With SevenNet-0 (machine-learned potential), we obtain for ScAg4Sn [F-43m] a bulk modulus of 83 GPa.

Calculations on InScY2N [#123] with r2SCAN yield a density of states within about 0.2 eV of the Fermi level of 0.463 states/eV per atom, a shear modulus (Hill average) of 72.78 GPa, a Young's modulus (Hill average) of 174.8 GPa, an elastic constant C11 of 198.0 GPa, an elastic constant C12 of 36.11 GPa and an elastic constant C13 of 56.31 GPa.

Calculations on VTe2 [P63mc] with r²SCAN+rVV10 yield a volume of 27 Å³ per atom. In experiments on VTe2 (C2/m), the volume is 24.47 Å³/atom (diffraction).

Calculations on Cr2TaC [#65] with LDA (remark: doubtful: it includes the strain energy of another functional's geometry) yield an energy of formation of -0.2 eV per atom.

Calculations on Ga2Co5Fe [#139] (uniaxial strain ∥ [100]: +1%) with PBEsol yield a net moment of 1.1 μB per atom.

With HSE03, we obtain for orthorhombic PVO4 [#63] (↑↑ spin arrangement) a net moment of 0.3 μB per atom.

Calculations on Zn2BePbTe4 [#156] with PBEsol yield an energy of formation of -0.3 eV per atom.

With PBEsol, we obtain for Nb4SrBaO12 [#10] (biaxial ε_∥ = -2.4%, (100) plane) an energy relative to the unstrained cell of 8.432 meV/atom and a mean in-plane stress, positive in tension of -4.038 GPa.

With PBEsol, we obtain for Hg2TlAlCl4 [Cm] (remark: doubtful) a calculated smallest direct gap of 1.472 eV.

Calculations on RuVTi2N4 [#187] with HSE06 yield an energy of formation of -0.8 eV per atom.

Calculations on Sn2Pd5 [#123] with MACE-MPA-0 (machine-learned potential) yield a bulk modulus of 123 GPa.

Calculations on pyrite-type PtN2 (biaxial ε_∥ = -1.6%, (001) plane) with r2SCAN yield an energy relative to the unstrained cell of 13.27 meV/atom and a mean in-plane stress, positive in tension of -14.81 GPa.